Formula & Space group & Case & Theory & Remark & Result & expt. \\
\hline
monoclinic BaSe$_{4}$SrTi & P2$_{1}$/m & - & ωB97X & - & theoretical largest energy gap near the Fermi level 7.736 eV; theoretical gap between the highest occupied and lowest unoccupied levels 7.736 eV & - \\
monoclinic AgSe$_{3}$SrY & C2/m & Ar$_{\mathrm{i}}$[0] center, 36-atom cell & N12-SX & - & theoretical largest energy gap near the Fermi level 1.591 eV; theoretical gap between the highest occupied and lowest unoccupied levels 1.591 eV & - \\
Ba2MgMoO6 & Fm-3m & - & mBJ & - & theoretical largest energy gap near the Fermi level 2.829 eV; theoretical gap between the highest occupied and lowest unoccupied levels 2.829 eV & band gap = 2.7 eV (powder, diffuse reflectance) \\
Sc3PdAg3O8 & C2/m & Hg substituting for Ag (site 2 of 2), 1 in 6 & LC-ωPBE & - & theoretical largest energy gap near the Fermi level 2.047 eV; theoretical gap between the highest occupied and lowest unoccupied levels 0.000 eV; M$_{tot}$ per cell 1 Bohr magnetons; maximum spin magnetic moment on a single atom 0.393 Bohr magnetons & - \\
monoclinic Cu$_{2}$O$_{8}$Ti$_{3}$ & C2/m & V$_{\mathrm{Ti}}$[0] center (site 1 of 2), 26-atom cell & DFT-PBEsol & not the ground state; doubtful: the moment doesn't fit the electron count, so bands are partly filled on this k-mesh & theoretical largest energy gap near the Fermi level 1.373 eV; theoretical gap between the highest occupied and lowest unoccupied levels 0.000 eV & - \\
monoclinic ordered CdSe$_{0.25}$Te$_{0.75}$ & Pm & Cd$_{\mathrm{Te}}$[0] center (site 3 of 6), 32-atom cell & vdW-DF-C09 & - & theoretical largest energy gap near the Fermi level 0.568 eV; theoretical gap between the highest occupied and lowest unoccupied levels 0.189 eV & - \\
Cs3Li2Br5 & Imm2 & neutral Br vacancy (3-fold site), 30-atom cell & DFT-r2SCAN & - & theoretical largest energy gap near the Fermi level 3.320 eV; theoretical gap between the highest occupied and lowest unoccupied levels 0.692 eV & - \\
monoclinic CdO$_{3}$Zn$_{2}$ & Pm & V$_{\mathrm{Cd}}$[0] center (site 1 of 2), 24-atom cell & BLYP+D3(BJ) & - & theoretical largest energy gap near the Fermi level 0.604 eV; theoretical gap between the highest occupied and lowest unoccupied levels 0.000 eV & - \\
monoclinic Cd$_{2}$Te$_{3}$Zn & Pm & V$_{\mathrm{Te}}$[0] center (site 4 of 6), 24-atom cell & DFT-PBEsol & - & theoretical largest energy gap near the Fermi level 0.711 eV; theoretical gap between the highest occupied and lowest unoccupied levels 0.711 eV & - \\
tetragonal AgGaGeSe$_{4}$ & I-4 & In$_{\mathrm{Ga}}$ center, 1 in 5 & DFT-HSE06 & - & theoretical largest energy gap near the Fermi level 2.149 eV; theoretical gap between the highest occupied and lowest unoccupied levels 2.149 eV & undoped AgGaGeSe4 (tetragonal): band gap = 2.27 eV \\
cubic Cs$_{4}$F$_{3}$H & Pm-3m & V$_{\mathrm{H}}$[0] center, 32-atom cell & DD-PBE0 & - & theoretical largest energy gap near the Fermi level 2.862 eV; theoretical gap between the highest occupied and lowest unoccupied levels 2.316 eV; M$_{tot}$ per cell 1 Bohr magnetons; maximum spin magnetic moment on a single atom 0.024 Bohr magnetons & - \\
Sr2InTaO6 & C2/m & - & DFT-HSE06 & - & theoretical largest energy gap near the Fermi level 5.679 eV; theoretical gap between the highest occupied and lowest unoccupied levels 5.679 eV & Sr2InTaO6 (P21/c): band gap = 3.84 eV (powder, diffuse reflectance) \\
LiSr4B3N6 & Im-3m & neutral N vacancy, 28-atom cell & DFT-HSE06 & - & theoretical largest energy gap near the Fermi level 3.030 eV; theoretical gap between the highest occupied and lowest unoccupied levels 0.000 eV; M$_{tot}$ per cell 1 Bohr magnetons; maximum spin magnetic moment on a single atom 0.086 Bohr magnetons & - \\
triclinic As$_{3}$Ga$_{7}$N$_{2}$P$_{2}$ & P1 & - & DFT-HSE06 & - & theoretical largest energy gap near the Fermi level 1.133 eV; theoretical gap between the highest occupied and lowest unoccupied levels 1.133 eV & - \\
α-P$_{2}$Zn$_{3}$ & - & vanadium substituting for Zn (site 3 of 3), 1 in 24 & evGW0@r2SCAN & doubtful & theoretical largest energy gap near the Fermi level 0.441 eV; theoretical gap between the highest occupied and lowest unoccupied levels 0.441 eV & undoped P2Zn3 (tetragonal, P42/nmc): band gap = 1.5 eV (direct) \\
YSc4InN6 & P-3m1 & - & r2SCAN+D3(BJ) & - & theoretical largest energy gap near the Fermi level 0.726 eV; theoretical gap between the highest occupied and lowest unoccupied levels 0.726 eV & - \\
monoclinic GeS$_{2}$Se$_{4}$Sn$_{2}$ & C2/m & - & vdW-DF2 & - & theoretical largest energy gap near the Fermi level 0.242 eV; theoretical gap between the highest occupied and lowest unoccupied levels 0.242 eV & - \\
monoclinic O$_{2}$Zr & P2$_{1}$/c & Pt$_{\mathrm{Zr}}$ center, 1 in 8 & optB88-vdW & - & theoretical largest energy gap near the Fermi level 2.192 eV; theoretical gap between the highest occupied and lowest unoccupied levels 2.192 eV & undoped O2Zr (P21/c): band gap = 5.3 eV \\
SnGeTe2 & Pm & - & sX-LDA & - & theoretical largest energy gap near the Fermi level 0.285 eV; theoretical gap between the highest occupied and lowest unoccupied levels 0.285 eV & - \\
half-Heusler GePdZr & - & Ni$_{\mathrm{Pd}}$ center, 1 in 16 & DD-r2SCANH & - & theoretical largest energy gap near the Fermi level 0.879 eV; theoretical gap between the highest occupied and lowest unoccupied levels 0.879 eV & - \\
2H-BaNiO3 & - & Pd substituting for Ni, 1 in 6 & HLE17 & - & theoretical largest energy gap near the Fermi level 1.593 eV; theoretical gap between the highest occupied and lowest unoccupied levels 1.593 eV & - \\
K2MgH4Cr2O10 & P-1 & W substituting for Cr, 1 in 6 & DD-r2SCANH & - & theoretical largest energy gap near the Fermi level 6.563 eV; theoretical gap between the highest occupied and lowest unoccupied levels 6.563 eV & - \\
triclinic BiNbO$_{4}$ & - & In$_{\mathrm{Bi}}$ center (7-fold site), 1 in 4 & AM05 & - & theoretical largest energy gap near the Fermi level 2.680 eV; theoretical gap between the highest occupied and lowest unoccupied levels 2.680 eV & undoped BiNbO4 (P-1): band gap = 3.36 eV (powder, diffuse reflectance) \\
orthorhombic BaHgSe$_{2}$ & Pmc2$_{1}$ & Cd$_{\mathrm{Hg}}$ center (3-fold site), 12.5% Cd & GW (G0W0@PBE) & - & theoretical largest energy gap near the Fermi level 1.758 eV; theoretical gap between the highest occupied and lowest unoccupied levels 1.758 eV & undoped BaHgSe2 (Pmc21): band gap = 1.56 eV (optical diffuse reflectance spectroscopy) \\
AgZn2AlO4 & I-42m & - & SCAN+rVV10 & - & theoretical largest energy gap near the Fermi level 0.651 eV; theoretical gap between the highest occupied and lowest unoccupied levels 0.651 eV & - \\
rhombohedral As$_{2}$GeTe$_{4}$ & R-3m & Sb$_{\mathrm{Ge}}$ center, 1 in 4 & DFT-HSE06 & - & theoretical largest energy gap near the Fermi level 0.391 eV; theoretical gap between the highest occupied and lowest unoccupied levels 0.000 eV & - \\
monoclinic Ag$_{2}$GeSTe$_{2}$ & Cm & - & DFT-HSE06 & - & theoretical largest energy gap near the Fermi level 0.728 eV; theoretical gap between the highest occupied and lowest unoccupied levels 0.728 eV & - \\
monoclinic ordered GeSe$_{0.75}$Te$_{0.25}$ & Pm & Se$_{\mathrm{Te}}$[0] center, 32-atom cell & vdW-DF & - & theoretical largest energy gap near the Fermi level 0.920 eV; theoretical gap between the highest occupied and lowest unoccupied levels 0.920 eV & - \\
cubic CaF$_{2}$ & Fm-3m & Nb$_{\mathrm{Ca}}$ center, 7.69% Nb & DFT-HSE06 & - & theoretical largest energy gap near the Fermi level 6.730 eV & undoped CaF2 (Fm-3m): band gap = 12.0 eV \\
monoclinic Au$_{2}$Cs$_{3}$KP$_{2}$ & Pm & - & r2SCAN+D4 & - & theoretical largest energy gap near the Fermi level 0.958 eV; theoretical gap between the highest occupied and lowest unoccupied levels 0.958 eV & - \\
wolframite-type MgMoO4 & P2/c & - & GW (G0W0@r2SCAN) & - & theoretical largest energy gap near the Fermi level 4.240 eV; theoretical gap between the highest occupied and lowest unoccupied levels 4.240 eV & MgMoO4 (C2/m): optical gap = 4.97 eV (the energy at which the edge's Urbach tails converge, from 100 to 500 K, by optical absorption, on a single crystal) \\
β-GaSe & P63/mmc & Nb substituting for Ga, 1 in 16 & DD-r2SCANH & - & theoretical largest energy gap near the Fermi level 1.669 eV; theoretical gap between the highest occupied and lowest unoccupied levels 1.669 eV; M$_{tot}$ per cell 2 Bohr magnetons; maximum spin magnetic moment on a single atom 1.374 Bohr magnetons & undoped GaSe (P63/mmc): band gap = 2.01 eV (295 K, photoluminescence peak) \\